According to MACE-MPA-0 (machine-learned potential), Al1 In1 O6 W1 (P3̄1c) ((0001) in-plane biaxial strain of +2%) has an atomic volume of 12 Å³/atom. At the rVV10 level, Ag2 Ga2 S3 Se1 (R3m) shows an atomic volume of 25 Å³/atom. According to SOGGA11, TaAs (I41md) (+1.5% uniaxial strain along [001]) has an atomic volume of 18 Å³/atom. At the HSE12s level, C1 S1 Sc1 Y1 (R3m) shows an atomic volume of 17 Å³/atom. At the DFT (LDA) level, Al4 Ga3 In1 N8 (P3m1) shows an atomic volume of 11 Å³/atom. At the BEEF-vdW level, Gd2Si2O7 (C2/m) shows an atomic volume of 14 Å³/atom. When Gd2Si2O7 (P-1) is measured, the volume is 12.29 Å³/atom (diffraction). According to MACE-MPA-0 (machine-learned potential), LaZnAl (Ima2) has an atomic volume of 23 Å³/atom. According to Stillinger-Weber (force field), Hg1 S2 Zn1 (Pna2₁) ((001) in-plane biaxial strain of +1%) has an atomic volume of 23 Å³/atom. According to EAM (force field), Pd4 W1 (I4/m) has an atomic volume of 16 Å³/atom. At the DFT-r2SCAN level, Cu1 Mo3 Ti4 (Pmmm) shows an atomic volume of 15 Å³/atom. At the DFT-r2SCAN level, half-Heusler HfCoBi shows an atomic volume of 19 Å³/atom. At the vdW-DF level, Cd2 Hg2 Mg1 Se5 (I4̄m2) (-2.4% uniaxial deformation along [110]) shows an atomic volume of 32 Å³/atom. According to DFT-r2SCAN, Ga2 La1 Mn2 (I4/mmm) (remark: not the ground state) has an atomic volume of 21 Å³/atom. According to PET-OMat-S (machine-learned potential), Cu1 Pt1 Zn4 (C2/m) has an atomic volume of 14 Å³/atom. According to SCAN, La2SeSHF (P3m1) (1 + 1 superlattice) has an atomic volume of 20 Å³/atom. At the SevenNet-0 (machine-learned potential) level, F6 Pb2 Sr1 (Immm) shows an atomic volume of 18 Å³/atom.